First-principles data

LaAuAs in P6<sub>3</sub>/mmc was studied in HSE06 hybrid DFT (remark: doubtful: it includes the strain energy of another functional's geometry), where its formation energy equals -1.10 eV per atom. Mg<sub>3</sub>WRh<sub>4</sub>(1 0 0) surface in I4/mmm (6.5 Å film) was studied in HSE06 hybrid DFT, where its density of states within about 0.2 eV of the Fermi level equals 0.357 states/eV per atom. C(N) in AuNi2CoN in P2/m (1-in-6 replacement) was studied in r2SCAN meta-GGA, where its density of states within about 0.4 eV of the Fermi level equals 0.714 states/eV per atom, its spin polarisation near the Fermi level equals -47.14 %, its net spin moment of the cell equals 14.2 μB and its largest spin moment on one atom equals 1.821 μB. BaSrPt<sub>2</sub>Sn<sub>6</sub> in Amm2 was studied in r2SCAN meta-GGA, where its volume equals 26.7 Å³ per atom. NiSiP<sub>2</sub>(11-20) surface in P3m1 (8.6 Å film) was studied in r2SCAN+rVV10, where its calculated band gap equals 0.00 eV. A manganese-on-palladium substitution in Pd<sub>2</sub>In<sub>3</sub> in P-3m1 (1 in 12) was studied in r2SCAN meta-GGA, where its net spin moment of the cell equals 3.873 μB and its largest spin moment on one atom equals 4.019 μB. Pt<sub>5</sub>Ge<sub>2</sub> in C2/c was studied in PET-MAD-S 1.6 (machine-learned potential) (remark: doubtful), where its formation energy equals -0.37 eV per atom. Within r2SCAN meta-GGA, a neutral Ga vacancy (site 1 of 3) in Ba2MgZn3Ga4 in P-4m2 (30-atom cell) is found to have a density of states within about 0.4 eV of the Fermi level of 0.483 states/eV per atom. HfAuN in Pmmn was studied in r2SCAN meta-GGA, where its lattice constant a equals 3.715 Å, its lattice constant b equals 4.025 Å, its lattice constant c equals 6.403 Å, its density equals 13.51 g/cm³, its mean distance to the nearest neighbour equals 2.323 Å and its shortest distance between two atoms equals 2.115 Å. Within HSEsol, Rb<sub>2</sub>Sb<sub>2</sub>Al<sub>2</sub>O<sub>7</sub>(10-10) surface in P-3m1 (14.8 Å film) is found to have a calculated band gap of 0.72 eV. Sc substituting for Pd in L12 PdCu3 in Pm-3m (1 in 8) was studied in MACE-MPA-0 (machine-learned potential), where its substitution energy equals -0.06 eV. Within optB88-vdW, Pd3Pt3AlIn in C2/m is found to have a bulk modulus of 181 GPa. ZrPbO<sub>4</sub> in I4<sub>1</sub>md was studied in MACE-MPA-0 (machine-learned potential), where its volume equals 14.1 Å³ per atom. A two-dimensional crystal of Sb<sub>6</sub>Se<sub>4</sub>Te<sub>5</sub> in C2/m (2 layers) was studied in r2SCAN+D3(BJ), where its mean distance to the nearest neighbour equals 2.881 Å, its height between the outermost atoms equals 17.71 Å and its mean spacing of the layers equals 10.24 Å. Within SevenNet-0 (machine-learned potential), FePt6 in Immm (remark: doubtful: it relaxed to a cell whose proportions differ from the given one's by over 8%) is found to have a shear modulus (Hill average) of 38.33 GPa, a Young's modulus (Hill average) of 108.8 GPa, a highest zone-centre vibration of the computed cell of 167.4 cm⁻¹, a Poisson's ratio (Hill average) of 0.418, a longitudinal speed of sound in a polycrystal of 3.752 km/s and a transverse speed of sound in a polycrystal of 1.405 km/s. Within DFT (PBEsol), Ta<sub>2</sub>V<sub>4</sub>FeIr in Pm is found to have a formation energy of -0.29 eV per atom. Within DFT (PBEsol), neutral hydrogen in an interstitial position in ZrInSb<sub>2</sub> in Amm2 (24-atom cell, from the pure elements) is found to have a formation energy of 0.56 eV. Within rVV10, In substituting for Pd in Ta2PdS6 in C2/m (1 in 5) is found to have a substitution energy of 0.65 eV. Within PET-OMat-S (machine-learned potential), AgAlSTe in Cc is found to have a volume of 26.1 Å³ per atom. Within r2SCAN meta-GGA, a titanium-on-vanadium substitution in Ta<sub>2</sub>Nb<sub>3</sub>VC<sub>3</sub> in P3m1 (1 in 4) is found to have a substitution energy of -0.53 eV. Sc<sub>4</sub>RhPt<sub>2</sub>Zn(10-10) surface in R-3m (6.6 Å film) was studied in HSE06 hybrid DFT, where its calculated band gap equals 0.00 eV. Within WC, Mg<sub>5</sub>Cu<sub>4</sub>Zn in P4/mmm is found to have a density of states within about 0.2 eV of the Fermi level of 0.314 states/eV per atom. A neutral nitrogen interstitial in Nb<sub>2</sub>V<sub>2</sub>CN<sub>3</sub> in P3m1 (32-atom cell) was studied in r2SCAN meta-GGA, where its density of states within about 0.4 eV of the Fermi level equals 0.364 states/eV per atom. HfFeIn<sub>5</sub> in Pmmm was studied in PBEsol+DMFT, where its largest lasting moment of a d shell in the paramagnet equals 1.017 μB and its largest instantaneous moment of a d shell equals 1.980 μB. Zr<sub>3</sub>Ni<sub>8</sub>Al in Cm was studied in r2SCAN meta-GGA, where its density of states within about 0.4 eV of the Fermi level equals 0.721 states/eV per atom. SrNiGe<sub>2</sub> in Cmcm was studied in r2SCAN meta-GGA, where its lattice constant a equals 4.404 Å, its lattice constant b equals 17.16 Å, its lattice constant c equals 4.177 Å, its density equals 6.133 g/cm³, its mean distance to the nearest neighbour equals 2.592 Å and its shortest distance between two atoms equals 2.379 Å. Experimentally, SrNiGe2 (Cmcm) has a = 4.429, b = 17.42, c = 4.2 Å (single crystal, single-crystal X-ray diffraction, on the paper's own axes). Hf<sub>6</sub>Nb<sub>6</sub>Sn<sub>3</sub>Si in R-3 was studied in DFT (PBEsol), where its density of states within about 0.4 eV of the Fermi level equals 0.977 states/eV per atom and its energy of mixing from Hf3Nb3Si2 and Hf3Nb3Sn2 in the R-3 structure equals -6.220 meV/atom. Zn4S3Te in Cm was studied in DFT (PBEsol), where its volume equals 21.2 Å³ per atom. The (100) surface of CrGeO4 in I41md (9.3 Å film) was studied in HSE03, where its ionization potential equals 7.19 eV. A neutral missing calcium atom (8-fold site) in Ca<sub>3</sub>Ga<sub>3</sub>Si in P-1 (28-atom cell, from the pure elements) was studied in r2SCAN meta-GGA, where its formation energy equals 2.27 eV. A fluorine-on-oxygen substitution (site 3 of 8) in Mg<sub>7</sub>ZnO<sub>8</sub> in Cm (1 in 32) was studied in BEEF-vdW, where its calculated widest gap near the Fermi level equals 3.004 eV and its calculated gap between filled and empty levels equals 0.000 eV. Within PBEsol+DMFT, MnP-type VS(1 1 0) surface (4.1 Å film) is found to have a largest lasting moment of a d shell in the paramagnet of 0.594 μB, a largest instantaneous moment of a d shell of 1.963 μB and a mass enhancement of the quasiparticles of 1.574.